{"compound": "rhombohedral AsI₃", "space_group": "No. 148", "method": "DFT (PBE)", "remark": "it relaxed far from the starting structure", "formation enthalpy [eV per atom]": -0.20, "lab value": "formation enthalpy -13.7 kcal/mol, or -0.149 eV/atom (298 K)"}
{"compound": "rhombohedral B₄C", "system": "structure relaxed at the r²SCAN level", "method": "RPA", "formation enthalpy [eV per atom]": -0.05, "lab value": "formation enthalpy -71.1 kJ/mol, or -0.147 eV/atom (298.15 K)"}
{"compound": "CGeTi₂ MAX phase", "space_group": "No. 194", "method": "AM05", "longitudinal sound speed [km s⁻¹]": 7.51, "shear wave velocity [km s⁻¹]": 4.51, "θ_D [K]": 631, "lab value": "Debye temperature 625 K (211 MAX phase, calorimetric)"}
{"compound": "tetragonal Hf₃Si₂", "space_group": "No. 127", "method": "r2SCAN meta-GGA", "lattice constant a [Å]": 6.997, "c lattice constant [Å]": 3.659, "lab value": "a = 6.988, c = 3.675 Å (X-ray diffraction)"}
{"compound": "monoclinic B₆Ba₂H₄O₁₃", "space_group": "No. 4", "system": "structure relaxed at the r²SCAN level", "method": "HSE06 with spin-orbit coupling", "calculated E_g (direct) [eV]": 7.23}
{"compound": "Heusler Ru2TiSn", "space_group": "Fm-3m", "method": "r2SCAN meta-GGA", "lattice constant a [Å]": 6.252}
{"compound": "cubic Bi₄Ce₃Pd₃", "space_group": "No. 220", "method": "r2SCAN+rVV10, corrected for spin-orbit coupling", "formation enthalpy [eV per atom]": -0.87}
{"compound": "2MC-IO₇Sb₅", "method": "PBE+D3", "formation enthalpy [eV per atom]": -1.22}
{"compound": "Heusler GaNi₂Ti", "method": "r2SCAN meta-GGA", "average volume per atom [Å^3/atom]": 12.5, "lab value": "volume 12.71 Å³/atom (diffraction)"}
{"compound": "TbInO3", "space_group": "P63cm", "system": "on the r2SCAN structure", "method": "G0W0@r2SCAN", "remark": "4f levels left out", "calculated electronic band gap [eV]": 3.95}
{"compound": "cubic Cu₃N", "space_group": "No. 221", "method": "r2SCANh", "calculated electronic band gap [eV]": 0.77, "lab value": "band gap 1.75 eV"}
{"compound": "FeO", "space_group": "Fm-3m", "method": "revTPSS", "average volume per atom [Å^3/atom]": 9.5, "lab value": "volume 10.12 Å³/atom (298 K, diffraction)"}
{"compound": "magnesite (MgCO3)", "space_group": "R-3c", "method": "r2SCAN+D4", "static dielectric constant": 6.5, "lab value": "static permittivity 8.1 (291 K, at 0.2 MHz)"}
{"compound": "monoclinic GeIn₂Na₂S₆", "space_group": "No. 9", "method": "r2SCANh", "calculated electronic band gap [eV]": 3.47, "lab value": "band gap 3.17 eV (powder, 298 K, UV-vis diffuse reflectance)"}
{"compound": "1T-PtS₂", "system": "cell and ions relaxed in r2SCAN+rVV10", "method": "HISS", "calculated E_g (direct) [eV]": 2.04}
{"compound": "α-P₄S₃", "method": "r2SCAN-L", "average volume per atom [Å^3/atom]": 26.4, "lab value": "volume 24.29 Å³/atom (diffraction)"}